Formula; Space group; Case; experiment; Theory; Remark; Result
rutile titanium dioxide; -; (001) facet, t_film = 7.4 Å; ionisation energy = 7.36 eV (single crystal, (001) face, photoelectron spectroscopy); DFT-PBEsol; -; IP 5.7 eV
lanthanum platinum bismuth antimonide (La2Pt2BiSb); No. 115; -; -; MACE-MPA-0+D3(BJ) (machine-learned potential); -; "Γ-point frequency of the computational cell's topmost phonon branch 148.7 cm-1; enthalpy of mixing ΔH_mix from the F-43m end members LaPtBi and LaPtSb -0.918 meV/atom"
Si2CGe; No. 115; neutral C-on-Ge antisite, 32 atoms per supercell, pure elements as reference; -; DFT-PBEsol; -; formation energy E_f -0.7 eV
K3AgH2N2; No. 160; -; -; DFT-PBE; doubtful; average DOS within approximately ±0.4 eV of the Fermi level 0.203 states/eV per atom
α-Ga2O3; R-3c; Zn substituting for Ga, 1 in 16; -; DFT-PBE; -; "lattice parameter a 5.070 Å; unit-cell parameter c 13.65 Å; average of the 6 shortest interatomic distances from the doping site 2.098 Å; volumetric strain based on volume per atom 0.535 %"
antifluorite magnesium silicide; -; -; formation enthalpy = -67 kJ/mol; RPBE; doubtful: it includes the strain energy of another functional's geometry; formation energy per atom -0.1 eV/atom
wurtzite AlN; P63mc; (10-10) surface, 10.8 Å film; AlN (P63mc): ionisation energy = 9.5 eV (air-exposed epitaxial film, unchanged after sputter and anneal, synchrotron ARUPS); PBE0@PBE; -; IP 7.0 eV
beta-tungsten monoboride; No. 63; neutral C interstitial defect, tungsten-rich, 28 atoms/cell; -; DFT-PBEsol; -; formation energy E_f 4.1 eV
Ti2CN; No. 59; (010) facet, t_film = 8.5 Å; -; DFT-PBEsol; -; specific surface energy 1.6 J/m2
ordered KBr0.75Cl0.25; No. 229; -; -; revPBE; doubtful: it includes the strain energy of another functional's geometry; enthalpy of mixing ΔH_mix from the Pm-3m end members KCl and KBr 4.536 meV/atom
ordered Ge0.125Si0.875; No. 146; As on the Ge site, substituted fraction x = 1/4; -; DFT (LDA); -; average DOS within approximately ±0.4 eV of the Fermi level 0.195 states/eV per atom
hafnium titanium carbide (Hf2TiC3); No. 164; -; -; PW91; -; average DOS within approximately ±0.4 eV of the Fermi level 0.153 states/eV per atom
Na3Ag2Cl5; C2/m; Br substituting for Cl (site 1 of 3), 1 in 15; -; DFT-PBE; -; "lattice parameter a 7.019 Å; unit cell dimension b 4.052 Å; unit-cell parameter c 16.30 Å; average of the 6 shortest interatomic distances from the doping site 2.939 Å; volumetric strain based on volume per atom 1.164 %"
ordered WS1.5Se0.5; No. 6; nanosheet, 1L; -; r²SCAN+rVV10; -; m_e* 0.31 m0
ordered In0.5Ga0.5N; No. 156; neutral N vacancy defect (site 1 of 6), 36-atom simulation cell; -; DFT-PBE; -; "average outward relaxation of the first-neighbor shell around the defect 0.026 Å; maximum change in position of a host atom 0.321 Å"
GaAl3B2As6; No. 8; -; -; DFT-PBE; -; atomic volume 20 A^3/atom